Computed values

HfTa2C (Cmmm) / SG4 / volume: 15.7 Å³ per atom
MgHg2STe2 (P3m1) / SG4 / volume: 30.4 Å³ per atom
Pb2MgCdSn2Se6 (C2), -1% (010) biaxial strain / HSE06 / volume: 26.0 Å³ per atom
inverse spinel Mg2TiO4 (Imma), -1.5% biaxial strain in the (010) plane / PBEsol / volume: 10.5 Å³ per atom
Ag2HgBr2I2 (P1) / r2SCAN+SOC / volume: 35.0 Å³ per atom
Sn3P4 (P-43m), at 2 GPa / MACE-MPA-0 (machine-learned potential) / volume: 24.6 Å³ per atom
C20F14N4 (P-1), under 3 GPa pressure / r2SCAN+D3(BJ) / volume: 10.6 Å³ per atom
CrRePt6 (P4/mmm) / PBEsol / volume: 14.7 Å³ per atom
Sn8Si7C (R3m) / r²SCAN / volume: 25.8 Å³ per atom
LaCrH6 (R-3m) / HSE06 (remark: not the ground state) / volume: 9.6 Å³ per atom
CaCu2In (R-3m) / OFR2 / volume: 20.6 Å³ per atom
Ga6Al2P5Sb3 (R3m), -1.6% (11-20) biaxial strain / PBEsol / volume: 22.8 Å³ per atom
anti-ThCr2Si2-type Gd2BiO2, +2% (001) biaxial strain / HSE12s / volume: 21.5 Å³ per atom
PdFe2CoNi (P4mm) / PET-OMat-S (machine-learned potential) / volume: 12.3 Å³ per atom
trimagnesium diphosphide (Mg3P2) (C2/m), -2.4% (001) biaxial strain / HSE06 / volume: 19.2 Å³ per atom [measured: unstrained Mg3P2 (Pn-3m): volume = 20.75 Å³/atom (diffraction)]
SnC (R3m) / HSE06 / volume: 15.9 Å³ per atom